Benchmark for Fe (Im-3m)

C11. Calculations give 248 GPa with DFT (PBE), 313.6 GPa with DFT (PBEsol), 227.7 GPa with EAM (force field), 203.6 GPa with PET-OMat-S (machine-learned potential) and 353.7 GPa with DFT-LDA. In the lab it is 237 GPa (bcc, 250 K), 231.4 GPa (bcc, single crystal, 298 K), 230 GPa (bcc) and 234 GPa (bcc, single crystal, 298 K).

C12. Calculations give 135.7 GPa with DFT (PBE), 169.6 GPa with DFT (PBEsol), 135.7 GPa with EAM (force field), 195.2 GPa with DFT-LDA and 81.94 GPa with PET-OMat-S (machine-learned potential). In the lab it is 135.44 GPa (α, single crystal, 300 K, adiabatic) and 134.7 GPa (α, single crystal).

Transverse speed of sound. Calculations give 3.625 km/s with DFT-LDA, 3.399 km/s with DFT (PBEsol) and 2.933 km/s with DFT (PBE). In the lab it is 3.26 km/s (polycrystal), 3240 m/s, or 3.24 km/s (293 K), 3230 m/s, or 3.23 km/s (from measured elastic properties) and 3200 m/s, or 3.2 km/s.

Poisson's ratio. Calculations give 0.302 with DFT (PBEsol), 0.301 with DFT-LDA and 0.323 with DFT (PBE). Experiment gives 0.29 (α, 298 K) and 0.293 (293 K, soft).

Longitudinal speed of sound. Calculations give 6.799 km/s with DFT-LDA, 6.388 km/s with DFT (PBEsol) and 5.741 km/s with DFT (PBE). In the lab it is 5950 m/s, or 5.95 km/s (293 K).